r2SCAN run on BaPd3As2 (C2/m) finished: number of electrons in occupied 4p states per As atom = 3.8, E_F-referenced center of mass of the occupied As 4p partial DOS = -3.73 eV
r2SCAN shifted to the HSE06 gap run on β-Sn₂P₂O₇ finished: RI (long-wavelength limit) = 1.80, ε_inf = 3.24, real part of the complex refractive index at 589 nm = 1.84, Δn (long-wavelength limit) = 0.048, birefringence at a wavelength of 589 nm = 0.056, Abbe no. = 29
r2SCAN+U run on Cu₃Fe₄(PO₄)₆ (P1̄) finished: net spin moment = 0.0 μ_B/atom
r2SCAN run on W-Al compound W₃Al₄ (I4/mmm) finished: number of electrons in occupied 5d states per W atom = 5.2, E_F-referenced center of mass of the occupied W 5d partial DOS = -2.25 eV, number of electrons in occupied 3p states per Al atom = 2.2, E_F-referenced center of mass of the occupied Al 3p partial DOS = -3.65 eV
r2SCAN run on copper platinum sulfide CuPt₄S₈ (R3̄m) finished: shortest Pt–S distance = 2.38 angstrom, shortest Cu–S distance = 2.52 angstrom
r2SCAN run on sodium ytterbium tantalum oxide NaYb₂TaO₆ (Pmn2₁) finished: mean net atomic charge of Na from Bader analysis = 0.88 e, mean net atomic charge of Yb from Bader analysis = 2.17 e, mean net atomic charge of Ta from Bader analysis = 3.01 e, mean net atomic charge of O from Bader analysis = -1.37 e
r2SCAN+rVV10 run on potassium tin sulfide K₂Sn₂S₃ (I2₁3) finished: number of electrons in occupied 3p states per K atom = 6.0, potassium 3p band centre (filled states only, valence band top at zero) = -13.62 eV, number of electrons in occupied 5s states per Sn atom = 1.7, tin 5s band centre (filled states only, valence band top at zero) = -5.94 eV, number of electrons in occupied 5p states per Sn atom = 1.9, number of electrons in occupied 3p states per S atom = 4.9
r2SCAN run on nickel rhodium silicide Ni₃RhSi₄ (Pm) finished: elastic constant C11 = 315 GPa, elastic constant C12 = 180 GPa, elastic constant C13 = 107 GPa, elastic constant C22 = 208 GPa, elastic constant C23 = 159 GPa, elastic constant C33 = 292 GPa
r2SCAN run on Cr-Pt-Ga compound CrPt₆Ga (P4/mmm) finished: theoretical E_g^SOC = 0.00 eV
r2SCAN run on orthorhombic PtSi (Pnma) finished: free-carrier plasma energy without interband screening = 4.86 eV, smallest eigenvalue of the unscreened plasma frequency tensor = 4.57 eV, first (lowest) plasmon energy = 20.63 eV, solar absorptance at zero transmittance = 52 %, visible transmittance T_vis at a film thickness of 10 nm = 32 %, hyperbolic spectral bandwidth Δ(ħω) = 0.00 eV; vs experimental value: PtSi (Pnma): plasma energy = 3.69 eV (film, IR ellipsometry)
r2SCAN run on Sc₄BiAsTe₂ (P2/m) finished: real part ε_1 of the complex permittivity for 633 nm light = 6.4, ε″(633 nm) = 9.3
r2SCAN+U run on nickel platinum fluoride NiPtF₆ (R3̄) finished: conduction-band effective mass = 4.60 m0
r2SCAN+U run on CuCo2Fe3(PO4)6 (R3) finished: J_s = 0.083 T
r2SCAN+rVV10 run on zirconium fluoride ZrF (R3̄m) finished: interband ε_2 averaged over 800–2500 nm = 7.7
r2SCAN run on indium chromium chloride In₄CrCl₇ (C2/m) finished: avg. spin mag. moment per Cr (own + induced) = 3.19 μB
r2SCAN run on magnesium phosphide MgP₄ (P4₁2₁2) finished: hydrostatic pressure coefficient of the energy gap = -18.1 meV/GPa, theoretical band gap volume deformation potential = 1.14 eV, theoretical direct band gap deformation potential ∂E_g,dir/∂ln V = 1.37 eV, bulk modulus = 63.1 GPa